Simulation summary

LaBiAl2O6 (P42/mcm); PBE+D3 (remark: doubtful: it includes the strain energy of another functional's geometry); ΔH_f: -2.73 eV per atom
Tb2Fe15Ga2C3 (R-3m); PBE; ΔH_f: -0.13 eV per atom
AgCuAl2Se4 (I-4); PBEsol; ΔH_f: -0.58 eV per atom
rutile tin dioxide; PBEsol; ΔH_f: -1.78 eV per atom; vs experiment: formation enthalpy -138.1 kcal/mol (291 K)
ordered PbS0.5Se0.5 (R-3m); PW91 (remark: doubtful: it includes the strain energy of another functional's geometry); ΔH_f: -0.66 eV per atom
YTaO4 (yttrium tantalate) (P-4m2); vdW-DF; ΔH_f: -3.29 eV per atom; vs experiment: YTaO4 (M' monoclinic, P2/c): formation enthalpy -2067 kJ/mol (powder, 298 K, oxide melt solution calorimetry with literature oxide enthalpies)
ordered InSe0.75S0.25 (P3m1); r²SCAN+D4 (remark: doubtful: it includes the strain energy of another functional's geometry); ΔH_f: -0.68 eV per atom
InGa2BSb4 (Pmm2); PET-OMat-S (machine-learned potential); ΔH_f: 0.13 eV per atom
ZnCo3C (Pm-3m); SCAN (remark: doubtful: it includes the strain energy of another functional's geometry); ΔH_f: 0.08 eV per atom
Al2GeGa5 (P3m1); PBEsol; ΔH_f: 0.18 eV per atom
BaYCu2O5 (P4/mmm); MACE-MPA-0 (machine-learned potential); ΔH_f: -2.00 eV per atom
Y2Sc3N5 (R-3m); PET-OMat-S (machine-learned potential); ΔH_f: -1.85 eV per atom
GaSbSe2Te (R3m); PBE+D3(BJ); ΔH_f: -0.24 eV per atom
Bi5SbTe6 (P3m1); PBE+D3(BJ); ΔH_f: -0.17 eV per atom
CoAuNi2Ge4 (Pm); PBEsol; ΔH_f: -0.24 eV per atom
LiInTe2 (lithium indium telluride) (R-3m); PBEsol; ΔH_f: -0.51 eV per atom